At the PET-OMat-S (machine-learned potential) level, MnFePtAl3 (I4/mmm, tetragonal) shows a transverse speed of sound in a polycrystal of 2.474 km/s and an elastic Debye temperature of 353.3 K.

At the DFT-r2SCAN level, Hf_La in double perovskite lanthanum zinc titanate (1 out of 8) shows a net spin moment of the cell of 1 μB and a largest spin moment on one atom of 0.625 μB.

At the DFT (LDA) level, a (001)-oriented zirconium(IV) pyrophosphate surface (Pnnm, orthorhombic) (film thickness 5.4 Å) shows an electron affinity of 5.29 eV.

At the DFT-PBEsol level, a (100) film of Mg2TaN3 (about 10 Å thick ({11-20} on the underlying hexagonal axes), with Cd for the outermost Mg) shows an electron affinity of 3.52 eV.

At the r2SCAN+D3(BJ)-ATM level, W substituting for Ta in TaAs (I41md) (1 in 18) shows a calculated gap between filled and empty levels of 0.000 eV.

At the DFT-r2SCAN level, a (100)-oriented MoRh2 surface (Pnma, orthorhombic) (film thickness 9.4 Å) shows a work function of 4.67 eV.

At the HISS level, a (110) slab of Ir5CoAl4 (thickness ≈ 8 Å, Cu substituted for the outermost Co) shows a calculated band gap of 0.00 eV.

At the DFT-r2SCAN level, a (100)-oriented YB2C surface (Pbam, orthorhombic) (film thickness 6.7 Å) shows a surface energy of 2.43 J/m².

According to r2SCAN+D3(BJ), a (100)-oriented Y5PtSe4 surface (I4/mmm, tetragonal) (film thickness 8.0 Å) has a density of states within about 0.2 eV of the Fermi level of 0.590 states/eV per atom.

According to r2SCAN+rVV10, a (001)-oriented Nb8Fe surface (Fmmm, orthorhombic) (film thickness 13.6 Å) has a calculated band gap of 0.00 eV.

According to DFT-PBEsol, ordered FeIn0.25Al0.75 (Pmmm, orthorhombic) has a net moment of 0.36 μB per atom.

According to PBEsol+SOC, a (100)-oriented MgInAl surface (P4/nmm, tetragonal) (film thickness 10.8 Å) has a work function of 3.92 eV.

According to vdW-DF-cx, the (010) surface of Sc2Te3 (Immm) (17.3 Å film) has an electron affinity of 4.44 eV.

According to PET-OMat-S (machine-learned potential), Zn_Ge[0] in BaAuZn2Ge (I4mm, tetragonal) (25-atom host supercell, chemical potentials taken from the elemental phases) has a defect formation energy of 0.54 eV.

According to DFT-r2SCAN, Va_B[0] (next to 2 As and 2 P) in B4P2AsSb (P-4m2, tetragonal) (32-site supercell) has a mean outward shift of the defect site's first shell of neighbours of 0.066 Å and a largest shift of a host atom of 0.167 Å.

According to PET-MAD-S 1.6+D3(BJ) (machine-learned potential), AgCuAl2S4 (I-42m, tetragonal) has a volume of 19.4 Å³ per atom.

At the r2SCAN+rVV10 level, Bi2Te3 (Pnma) (remark: doubtful: it includes the strain energy of another functional's geometry) shows an energy of formation of -0.22 eV per atom. In the lab, Bi2Te3 (R-3m) shows a formation enthalpy of -79.21 kJ/mol (powder, 298 K, EMF of concentration cells).

According to DFT-r2SCAN, Co_Ru in MnRuNiAl (F-43m, cubic) (1 out of 8) has a density of states within about 0.4 eV of the Fermi level of 0.469 states/eV per atom, a spin polarisation near the Fermi level of 73.28 %, a net spin moment of the cell of 33.39 μB and a largest spin moment on one atom of 3.519 μB.

According to PET-MAD-S 1.6 (machine-learned potential), Zn_In (next to 2 In and 10 Sr) in Sr7In3O2 (P2/m, monoclinic) (1 out of 6) has a substitution energy of 1.11 eV.

At the MS2 level, Nb2PtPd9 (P4/mmm, tetragonal) shows a density of states within about 0.4 eV of the Fermi level of 0.484 states/eV per atom.

According to SevenNet-0 (machine-learned potential), Va_Cu[0] (site 4 of 5) in Pt4NiCu11 (Fmmm, orthorhombic) (32-atom host supercell, chemical potentials taken from the elemental phases) has a defect formation energy of 1.00 eV.

According to r2SCAN+SOC, a (11-20)-oriented BaAgSi surface (P6_3/mmc, hexagonal) (film thickness 8.7 Å) has a surface energy of 0.80 J/m².

According to rSCAN, CuAlGe (F-43m, cubic) has a density of states within about 0.4 eV of the Fermi level of 0.233 states/eV per atom.

At the DFT-r2SCAN level, Va_Hf[0] in HfTiWGe6 (P2, monoclinic) (36-site supercell) shows a mean outward shift of the defect site's first shell of neighbours of -0.083 Å and a largest shift of a host atom of 0.140 Å.

At the PET-OMat-S+D3(BJ) (machine-learned potential) level, Ga4Al2In2TeSe3S4 (Cm, monoclinic) shows an energy of formation of -0.60 eV per atom.

According to MACE-MPA-0 (machine-learned potential), TiTaGe (P-62m, hexagonal) has a volume of 16.1 Å³ per atom.

At the DFT-r2SCAN level, In4GeSb2S (Fmm2, orthorhombic) shows a lattice constant a of 8.926 Å, a lattice constant b of 8.932 Å, a lattice constant c of 12.65 Å, a density of 5.319 g/cm³, a mean distance to the nearest neighbour of 2.690 Å and a mean distance from S to its 4 nearest neighbours of 2.696 Å.

According to r2SCAN+rVV10, Cr substituting for Nb (site 1 of 2) in NbRh (Pmma) (1 in 12) has a density of states within about 0.4 eV of the Fermi level of 0.833 states/eV per atom, a spin polarisation near the Fermi level of -0.90 %, a net spin moment of the cell of 2.663 μB and a largest spin moment on one atom of 3.109 μB.

At the DFT (LDA) level, RbSc5Se8 (C2/m, monoclinic) (remark: doubtful: it includes the strain energy of another functional's geometry) shows an energy of formation of -1.80 eV per atom.

According to DFT-r2SCAN, P_Ga[0] in GaPO2S2 (P1, triclinic) (36-atom host supercell, chemical potentials taken from the elemental phases) has a defect formation energy of 3.07 eV.

At the DFT-PBEsol level, Y2Ag2Te3Se (P-3m1, trigonal) shows an energy of mixing from YAgSe2 and YAgTe2 in the P-3m1 structure of 12.12 meV/atom.

At the DFT (LDA) level, vanadium incorporated on the W sublattice in WPd3Cu2 (P4/mmm, tetragonal) (1 out of 4) (remark: doubtful: it includes the strain energy of another functional's geometry) shows a substitution energy of -0.32 eV.